Calculated properties

Q: What does rigid-ion Morse (force field) give for rutile GeO$_2$ (space group P4$_2$/mnm) (uniaxial [110] strain of +0.8%)?
A: The strain energy is 0.804 meV atom⁻¹ and the uniaxial stress (tension positive) is 3.386 GPa.

Q: What does DFT-HSE06 give for InSnI$_2$Br (space group Cm)?
A: The calculated direct gap E$_g$,dir is 1.909 eV.

Task: estimate the r²SCAN+D3(BJ) result for Sb2SeTe2 (space group C2/m).
Answer: volume per atom 30.9 Å³ per atom
In experiments on Sb2SeTe2 (R-3m), the volume is 30.32 Å³/atom (302 K, diffraction).

Task: estimate the vdW-DF-cx result for Sr$_2$SI$_2$ (space group R$\bar{3}$m).
Answer: single-crystal elastic constant C13 9.26 GPa, single-crystal elastic constant C33 25.28 GPa, single-crystal elastic constant C44 8.46 GPa and Poisson's ratio (Voigt–Reuss–Hill average) 0.243

Q: What does DFT-PBEsol give for ordered PbS$_{0.25}$Se$_{0.5}$Te$_{0.25}$ (space group R3m) ((11$\bar{2}$0)-plane biaxial strain: +3%, cell clamped out of plane)?
A: The min. optical phonon freq. at Γ (imag. as negative) is 26.11 cm⁻¹.

Q: What does SevenNet-l3i5 (machine-learned potential) give for La$_3$SnO (space group Pm$\bar{3}$m)?
A: The volume per atom is 26.1 Å³ per atom.

Task: estimate the DFT-PBEsol result for Sn2Pb2S3Se (space group Cm).
Answer: volume per atom 25.3 Å³ per atom

Q: What does DFT-PBEsol give for NaBaSrO$_6$I (space group R3)?
A: The min. optical phonon freq. at Γ (imag. as negative) is 73.99 cm⁻¹, the average high-frequency dielectric constant is 3.073, the long-wavelength index of refraction (isotropic average) is 1.753 and the n$_e$ − n$_o$ is -0.061.

Q: What does PBEsol+DMFT give for Mn$_3$HgTe$_4$ (space group P1) (uniaxial [010] strain of +3%)?
A: The maximum long-time d-shell magnetic moment in the paramagnetic phase is 4.815 μB and the largest instantaneous d-electron local moment is 4.834 μB.

Q: What does DFT-HSE06 give for CuScS$_2$ (space group I$\bar{4}$2d) (+1.12% [001]/[110] shear strain)?
A: The calculated direct gap E$_g$,dir is 2.452 eV.
When unstrained CuScS2 (P3m1) is measured, the smallest direct gap is 2.3 eV (optical absorption).

Task: estimate the DFT-r2SCAN result for CuInSe2 (space group P-4m2) (+3% biaxial strain in the (001) plane).
Answer: unit-cell edge length a 4.250 Å, c-axis lattice parameter 5.548 Å, mass density 5.572 g/cm3, ⟨d$_{NN}$⟩ 2.494 Å, min. Se–1NN distance 2.446 Å and longest Se–X distance (X = first-shell neighbor) 2.638 Å
Experiment gives unstrained CuInSe2 (chalcopyrite, I-42d) a density of 5.77 g/cm³.

Q: What does DFT-r2SCAN give for half-Heusler CuMgSb (space group F-43m)?
A: The ω$_{max}$(Γ) of the simulation cell is 231.3 cm⁻¹.